Computed values

According to DFT (PBE), the (110) surface of Ba2YTaO6 in Fm-3m (6.0 Å film) has a surface energy per unit area of 1.19 J m⁻².

At the DFT (PBE) level, a (100) slab of rutile vanadium dioxide (film thickness 11.5 Å) shows a mean density of states in a window of roughly ±0.2 eV centred on EF of 0.458 states/eV per atom, a spin polarization near the Fermi level of 96.38 % and a largest atomic spin magnetic moment of 1.302 Bohr magnetons.

At the MACE-MPA-0 (machine-learned potential) level, monoclinic ordered Ge1.5Si1.5N4 in Pm shows a formation enthalpy of -0.63 eV per atom.

At the DFT (PBEsol) level, a (010) slab of orthorhombic ordered Sn0.5Ge0.5O2 in Cmmm (film thickness 6.6 Å) shows an E_vac − E_VBM of 7.72 eV.

At the PBE+D3(BJ) level, vanadium incorporated on the Sn sublattice in trigonal Hf1 S2 Se2 Sn1 in P3m1 (sublattice concentration 1/4) (remark: doubtful: the moment doesn't fit the electron count, so bands are partly filled on this k-mesh) shows a total spin magnetic moment of the cell of 0.802 Bohr magnetons and a largest atomic spin magnetic moment of 0.718 Bohr magnetons.

According to HSE06 hybrid DFT, rutile cobalt(II) fluoride (remark: doubtful) has a computed maximum gap around the Fermi energy of 5.004 eV.

At the PBE+D3(BJ) level, a neutral Al-site vacancy (V_Al) in rhombohedral Al1 Ga1 O3 in R3c (periodic cell with 40 atoms) shows a total spin magnetic moment of the cell of 2.999 Bohr magnetons and a largest atomic spin magnetic moment of 0.367 Bohr magnetons.

At the PBE+D3(BJ) level, a (101)-oriented film of silver(II) oxide (approximately 8 Å thick, with Se on the outermost O sites) shows a mean density of states in a window of roughly ±0.2 eV centred on EF of 0.373 states/eV per atom.

According to DFT (PBE), a (100) film of Au5Ag (about 14 Å thick ({111} on the underlying cubic axes), with Zn for the outermost Au) (remark: doubtful) has a mean density of states in a window of roughly ±0.2 eV centred on EF of 0.368 states/eV per atom.

At the DFT (PBEsol) level, a (110) slab of zinc blende indium phosphide (film thickness 10.5 Å) shows an EA of 4.21 eV. In the lab, it shows an electron affinity of 4.4 eV ((110) face, derived from the photoelectric threshold).

According to r2SCAN+SOC, the (11-20) surface of ZnSiSb2 in R3m (10.7 Å film) (remark: doubtful: it includes the strain energy of another functional's geometry) has a surface energy per unit area of 0.50 J m⁻².

At the PBE+D3(BJ) level, a nanosheet of tetragonal ordered Sn0.5Ge0.5S2 in I4_1/a (3-layer stack) shows a computed smallest direct gap of 1.331 eV.

At the HSE06 hybrid DFT level, a (010) slab of monoclinic chromium(II) fluoride in P2_1/c (film thickness 11.6 Å) shows a largest atomic spin magnetic moment of 3.773 Bohr magnetons.

According to r2SCAN meta-GGA, Hf incorporated on the Nb sublattice (Hf_Nb) (site 2 of 4) in triclinic ordered NbAs0.5P0.5 in P1 (sublattice concentration 1/12) has a ΔE_sub of -0.25 eV.

At the r2SCAN meta-GGA level, orthorhombic C1 N2 Zr3 in Immm shows a mean density of states in a window of roughly ±0.2 eV centred on EF of 0.271 states/eV per atom.

According to HSE06 hybrid DFT, a (110) slab of thortveitite-type magnesium pyroarsenate (film thickness 5.2 Å) has an EA of 4.04 eV.

At the r2SCAN meta-GGA level, cubic ordered Al0.75Ga0.25N in P-43m shows a ΔH_mix relative to GaN (F-43m) and AlN (F-43m) of 0.025 meV atom⁻¹.

According to PET-OMat-S (machine-learned potential), P substituting for C (next to 3 Nb and 1 Si) in NbSiC2 in R3m (1 in 14) has a ΔE_sub of 0.00 eV.

At the PBE+D3(BJ) level, a (010) slab of monoclinic As1 Ga1 In4 P4 in Cm (film thickness 8.2 Å) shows an E_vac − E_VBM of 5.05 eV.

At the HSE06 hybrid DFT level, a nanosheet of Bi1 S1 Sb1 Te2 shows an E_vac − E_VBM of 5.39 eV.

At the DFT (PBE) level, a (010) slab of orthorhombic Ge2 Si4 V1 W2 in Fmmm (film thickness 15.9 Å) shows a surface energy per unit area of 1.94 J m⁻².

According to DFT (PBEsol), Sr incorporated on the K sublattice (Sr_K) in tetragonal Bi2 K1 in I4_1/amd (12.5% Sr doping, +3.6% biaxial strain in the (001) plane) (remark: doubtful: the k-mesh, or the interpolation on it, may be too coarse) has a c of 9.005 Å, a ⟨d⟩ from the doped site to its 16 NNs of 3.978 Å and a relative variation of the volume per atom of 0.038 %.

At the revPBE level, a (110)-oriented film of Ga1 Li2 P1 Te1 (around 10 Å in thickness, indices relative to the ordered structure's axes, outermost Li exchanged for Na) shows an E_vac − EF of 2.43 eV.

According to PET-OMat-S (machine-learned potential), trigonal C1 Ge1 Si2 in P3m1 has an atomic volume of 15.3 Å3/atom.

According to DFT-LDA, 3R-molybdenum disulfide in R3m has a reciprocal of the direction-averaged inverse hole effective mass of 0.663 m_e. In the lab, MoS2 (2H, P63/mmc) shows a hole mass of 0.8 m_e (in the basal plane, 20 K, ARPES).

At the DFT (PBEsol) level, Sn substituting for Ga in Cu2GaAlO4 in P-3m1 (1 in 4) shows a ΔE_sub of 2.90 eV.

According to DFT (PBEsol), a (11-20) slab of rhombohedral Hg1 Se3 Te2 Zn4 in R3m (film thickness 8.3 Å) has an E_vac − E_VBM of 5.32 eV.

At the DFT (PBEsol) level, a (110) slab of tetragonal Cu2 Hf1 Sc1 in P4/mmm (film thickness 6.8 Å) shows a surface energy per unit area of 1.68 J m⁻².

At the DFT (PBEsol) level, the (001) surface of W2MoSi6 in C222 (6.6 Å film) shows an E_vac − EF of 4.35 eV.

At the rVV10 level, a neutral H interstitial in 6R-TaS2 in R3m (24-atom cell, Ta-rich) shows an E_f of -0.44 eV.

At the DFT-LDA level, triclinic Ca1 O12 Sr3 W2 Zn2 in P1 (remark: doubtful) shows a reciprocal of the direction-averaged inverse hole effective mass of 0.825 m_e.

At the r2SCAN meta-GGA level, monoclinic Al2 As3 Ga2 Sb1 in C2 shows a computed maximum gap around the Fermi energy of 1.224 eV and a computed highest occupied to lowest unoccupied eigenvalue gap of 1.224 eV.